hexagonal aluminum tantalum nitride AlTaN2 (space group #194) by r2SCAN meta-GGA -> cell volume per atom 9.5 Å³ per atom
orthorhombic barium silver telluride BaAg2Te2 (space group #62) by HSE06+D3 -> cell volume per atom 28.3 Å³ per atom
orthorhombic Ge3SiTe4 (space group #31) by r2SCAN+rVV10 -> cell volume per atom 26.3 Å³ per atom
InSe (space group C2/m) by rev-vdW-DF2 -> cell volume per atom 30.2 Å³ per atom
CuPd2WTe4 (space group P-42m) by r2SCAN+rVV10 -> cell volume per atom 26.5 Å³ per atom
monoclinic sodium calcium cobalt nitride Na5Ca7Co4N12 (space group #6) by r2SCAN meta-GGA -> cell volume per atom 15.6 Å³ per atom
orthorhombic cesium copper sulfide CsCuS4 (space group #19) by HSEsol -> cell volume per atom 25.9 Å³ per atom; vs observed: volume = 25.62 Å³/atom (diffraction)
tetragonal Ag2Ba3O4Br2 (space group #139) by r2SCAN+rVV10 -> cell volume per atom 20.2 Å³ per atom